NaBZrO4 (space group I-4) | LDA+U | directionally averaged hole effective mass (harmonic mean): 2.895 mₑ
Lu4Se3O4 (space group Amm2) | PBEsol0 (remark: doubtful: the k-mesh, or the interpolation on it, may be too coarse) | calculated direct band gap: 2.583 eV
Ti2WRh (space group P4/mmm) | r2SCAN | atomic volume: 15 Å3/atom
AuIn3As2Te2 (space group P-4m2) | PBEsol+D4 | wavenumber of the lowest-lying optical phonon at the Brillouin zone centre (negative if imaginary): 16.43 cm^-1
MgLiCuSnSe4 (space group I-4) | rSCAN (remark: doubtful: it includes the strain energy of another functional's geometry) | E_form: -0.9 eV per atom
Hf2V2CN3 (space group P4/mmm) | HSE06 (remark: doubtful) | magnetic moment per atom: 0.5 μ_B/atom
Mg6NbV2Pb3 (space group C2/m) | PBEsol | atomic volume: 20 Å3/atom
Li3Ga (space group Fm-3m), -2.4% biaxial strain in the (110) plane | PBEsol | wavenumber of the lowest-lying optical phonon at the Brillouin zone centre (negative if imaginary): 210.0 cm^-1
Ba3As6N8O6 (space group P-3) | PBEsol | compression modulus: 70 GPa
chalcopyrite CdGeAs2 (space group I-42d), at 2 GPa | HSE06 | calculated direct band gap: 0.637 eV; vs experimental value: CdGeAs2 (chalcopyrite, I-42d) at ambient pressure: band gap 0.53 eV (298 K)
Co2PdNi3As3 (space group Amm2) | PET-OMat-S (machine-learned potential) | atomic volume: 13 Å3/atom
TaMoGe2Si2 (space group Amm2) | HSE06 | wavenumber of the lowest-lying optical phonon at the Brillouin zone centre (negative if imaginary): 138.4 cm^-1
CaTi2O5 (space group C2) | r2SCAN0 | calculated band gap: 4.8 eV
PbZrO3 (space group R-3c) | MACE-MPA-0+D3(BJ) (machine-learned potential) | atomic volume: 14 Å3/atom; vs experimental value: PbZrO3 (Pbam): volume 14.27 Å³/atom (100 K, diffraction)
TiTaNi2Al4 (space group Pmm2), -1% uniaxial strain along [001] | PET-OMat-S (machine-learned potential) | atomic volume: 15 Å3/atom
RbZnAs (space group P-6m2) | TASK (remark: doubtful) | directionally averaged hole effective mass (harmonic mean): 0.202 mₑ
RbTaF3 (space group Pm-3m), -1.5% biaxial strain in the (001) plane | rMGGAC | average DOS within approximately ±0.2 eV of the Fermi level: 1.056 states/eV per atom
Ca4O3F2 (space group C2/m) | PET-OMAD-S (machine-learned potential) | atomic volume: 15 Å3/atom
TiHf3SSe7 (space group P3m1) | rVV10 (remark: without LO-TO splitting) | highest-frequency Γ mode without LO–TO splitting: 295 cm^-1
Ba2AgAuO4 (space group C2/m) | SevenNet-l3i5 (machine-learned potential) | compression modulus: 68 GPa
Zr3CN2 (space group P-62m) | r2SCAN | room-temperature resistivity: 81 uOhm cm
SbGa3N3As (space group Cm) | r2SCAN | calculated density: 6.142 g/cm³ | average distance from each atom to its closest neighbor: 2.047 angstrom | length of lattice vector a: 12.94 angstrom | lattice parameter b: 3.465 angstrom | cell length c: 5.794 angstrom | β (conventional cell): 111.2 degrees
PtTe5 (space group P-1) | BEEF-vdW | calculated band gap: 0.0 eV
Zn4InGaO7 (space group P6_3/mmc), -1.2% biaxial strain in the (0001) plane | BEEF-vdW | strain energy Es: 3.106 meV/atom | average in-plane normal stress (+ tensile, − compressive): -3.070 GPa
Zn2CdHgS3Se (space group Pm) | GW (G0W0 from HSE06) | calculated band gap: 1.8 eV
wurtzite AlN (space group P6_3mc) | PBEsol | G_Hill: 119.3 GPa | polycrystalline Young's modulus (Hill): 299.0 GPa | C11: 379.9 GPa | C12: 137.2 GPa | C13: 107.2 GPa; vs experimental value: shear modulus 131 GPa, Young's modulus 345 GPa (298 K), C11 410 GPa, C12 148.5 GPa (single crystal, 300 K), C13 100 GPa (wurtzite, 300 K)
AlB2-type TaB2 (space group P6/mmm) | r2SCAN (remark: doubtful: two programs disagree under PBEsol) | phonon-limited basal-plane resistivity at room temperature: 12.26 uOhm cm | ρc (phonon-limited, 300 K): 12.11 uOhm cm | electron-phonon interaction constant lambda: 1.155; vs experimental value: resistivity 37 μΩ cm (hexagonal), resistivity 14 μΩ cm
Hf2S (space group P63/mmc) | HSE03 | atomic volume: 19 Å3/atom
CaBiS2Br (space group C2/m) | HSE06+D3(BJ) | calculated direct band gap: 2.995 eV
InAl4Sb5 (space group I-4) | PBEsol | C13: 38.99 GPa | C33: 76.67 GPa | C44: 34.95 GPa | Voigt-Reuss-Hill Poisson ratio ν_VRH: 0.275 | Vickers hardness (empirical model): 4.112 GPa | vL (polycrystal): 4.378 km s⁻¹
SrMgPtGe2 (space group I-4m2) | PET-OMat-S (machine-learned potential) | wavenumber of the lowest-lying optical phonon at the Brillouin zone centre (negative if imaginary): 75.70 cm^-1
AlAsO4 (space group I-4), +3% biaxial strain in the (001) plane | PBEsol | calculated direct band gap: 4.460 eV